- SrCuTeF [P4/nmm, #129]: HSE computed bandgap energy 2.61 eV
- Sr4Ta2O9 [P-3c1]: HSE computed bandgap energy 5.79 eV; vs experimental value: Sr4Ta2O9 (cubic): band gap 4.81 eV (powder)
- Rb3Ag3P2 (rubidium silver phosphide) [R-3m, #166]: HSE computed bandgap energy 2.00 eV
- Ca3Al2O6 [R-3c]: r²SCAN computed bandgap energy 4.17 eV
- CdGe2O5 [P-1, #2]: r2SCAN+rVV10 computed bandgap energy 2.50 eV
- CsMg4P3 (cesium magnesium phosphide) [P4/mmm, #123]: HSE computed bandgap energy 2.05 eV
- Ta3O6N [Cm]: r2SCAN+rVV10 computed bandgap energy 2.51 eV
- Ba2MgMoO6 [Fm-3m]: HSE computed bandgap energy 3.47 eV; vs experimental value: band gap 2.7 eV (powder, diffuse reflectance)
- ordered Mg0.2Hg0.8Te [I-4m2, #119]: r²SCAN computed bandgap energy 0.07 eV
- monoclinic AlNbO4: HSE computed bandgap energy 5.22 eV
- ordered Hg0.5Zn0.5O [R-3m, #166]: HSE computed bandgap energy 2.38 eV
- CaSc2O4 (calcium scandium oxide) [Pnma, #62]: an optimally tuned hybrid computed bandgap energy 6.04 eV
- Cs2PtF6 [P-3m1]: HSE computed bandgap energy 4.96 eV
- PbPtSe [Pca21]: HSE computed bandgap energy 0.00 eV
- ordered Ga0.875Al0.125P [F-43m, #216]: DD-RSH-CAM with spin-orbit coupling computed bandgap energy 2.31 eV
- Be2C (beryllium carbide) [Fm-3m, #225]: HSE computed bandgap energy 1.91 eV
- TaSb3O8 [Pc, #7]: HSE computed bandgap energy 3.51 eV
- ordered GaTe0.25Se0.75 [P6_3mc, #186]: G0W0 with spin-orbit coupling computed bandgap energy 1.52 eV
- Sr5P8 (strontium phosphide) [C2/m, #12]: HSE computed bandgap energy 1.83 eV
- BaSb2B2O7 [R32, #155]: r²SCAN computed bandgap energy 2.96 eV
- α-Zn2V2O7: DD-r2SCANH with spin-orbit coupling computed bandgap energy 4.98 eV
- Ni3PtSi4 [P21/m]: r²SCAN computed bandgap energy 0.00 eV
- two-layer pseudowollastonite (CaSiO3) [C2/c]: r²SCAN computed bandgap energy 5.45 eV
- defect chalcopyrite ZnGa2Te4: HSEsol computed bandgap energy 1.74 eV; vs experimental value: band gap 1.35 eV (defect chalcopyrite, 298 K, structure assignment uncertain)
- Tl3NbS4 (thallium niobium sulfide) [I-43m, #217]: HSE computed bandgap energy 3.13 eV; vs experimental value: band gap 2.58 eV
- VBO4 [I-4, #82]: DD-r2SCANH computed bandgap energy 5.93 eV
- ZnInGaTe4 [I-4]: DD-r2SCANH with spin-orbit coupling computed bandgap energy 1.69 eV
- GaAl2P3 (gallium aluminum phosphide) [Cc, #9]: HSE06+D3 computed bandgap energy 2.22 eV
- GaSbO4 [P2_1/c, #14]: DD-r2SCANH with spin-orbit coupling computed bandgap energy 4.25 eV
- LiSnP (lithium tin phosphide) [P6_3mc, #186]: HSE computed bandgap energy 0.53 eV
- ZrSiO4 [I4_1/amd, #141]: an optimally tuned hybrid with spin-orbit coupling computed bandgap energy 7.62 eV; vs experimental value: band gap 7.1 eV (estimate from synchrotron-excited luminescence spectra)
- Ag2Ga2Se3S [C2, #5]: HSE computed bandgap energy 1.65 eV